ScTiAu₂ in Pmm2, (1+1) SL; HSE06; polycrystalline Poisson's ratio ν (Hill average) 0.399; longitudinal sound speed in the polycrystalline material 3.716 km/s; transverse acoustic velocity vT in polycrystalline form 1.523 km/s; θD^el 195.2 K
HfMn2Co2Zn in Imm2, 1 + 1 superlattice; r2SCAN (remark: not the ground state; doubtful: it relaxed to a cell whose proportions differ from the given one's by over 8%); polycrystalline Poisson's ratio ν (Hill average) 0.276; longitudinal sound speed in the polycrystalline material 4.649 km/s; transverse acoustic velocity vT in polycrystalline form 2.584 km/s; θD^el 356.8 K
cubic antiperovskite Sr3SiO in Pm-3m; PBEsol; polycrystalline Poisson's ratio ν (Hill average) 0.190; longitudinal sound speed in the polycrystalline material 5.104 km/s; transverse acoustic velocity vT in polycrystalline form 3.159 km/s; θD^el 355.8 K
ScAgCuIn in F-43m; HSE06; polycrystalline Poisson's ratio ν (Hill average) 0.325
TiFeIrAl in F4̄3m; PET-OMat-S (machine-learned potential); polycrystalline Poisson's ratio ν (Hill average) 0.262; longitudinal sound speed in the polycrystalline material 5.977 km/s; transverse acoustic velocity vT in polycrystalline form 3.393 km/s; θD^el 473.3 K
ZrTaV4 in Pmma, 2 + 2 superlattice; r2SCAN; polycrystalline Poisson's ratio ν (Hill average) 0.440; longitudinal sound speed in the polycrystalline material 4.804 km/s; transverse acoustic velocity vT in polycrystalline form 1.573 km/s; θD^el 212.8 K
XA-type Fe₂NiAl; PET-OMat-S (machine-learned potential); polycrystalline Poisson's ratio ν (Hill average) 0.284; longitudinal sound speed in the polycrystalline material 6.314 km/s; transverse acoustic velocity vT in polycrystalline form 3.468 km/s; θD^el 507.2 K
LiTaFeSn in F4̄3m; MACE-MPA-0 (machine-learned potential); polycrystalline Poisson's ratio ν (Hill average) 0.291; longitudinal sound speed in the polycrystalline material 5.380 km/s; transverse acoustic velocity vT in polycrystalline form 2.922 km/s; θD^el 401.3 K
B1 ScN; WC; polycrystalline Poisson's ratio ν (Hill average) 0.191; longitudinal sound speed in the polycrystalline material 9.976 km/s; transverse acoustic velocity vT in polycrystalline form 6.168 km/s; θD^el 905.8 K [measured: Debye temperature 721 K]
Cu₃FeS₄ in P4̄3m; PBEsol; polycrystalline Poisson's ratio ν (Hill average) 0.286; longitudinal sound speed in the polycrystalline material 4.186 km/s; transverse acoustic velocity vT in polycrystalline form 2.292 km/s; θD^el 289.5 K
Heusler TaNi₂Al; HSE06; polycrystalline Poisson's ratio ν (Hill average) 0.346; longitudinal sound speed in the polycrystalline material 5.420 km/s; transverse acoustic velocity vT in polycrystalline form 2.631 km/s; θD^el 373.9 K [measured: Debye temperature 299 K (calorimetric, low-temperature specific heat)]
MoFePt₂ in P4/mmm; r2SCAN; polycrystalline Poisson's ratio ν (Hill average) 0.278; longitudinal sound speed in the polycrystalline material 5.200 km/s; transverse acoustic velocity vT in polycrystalline form 2.884 km/s; θD^el 391.9 K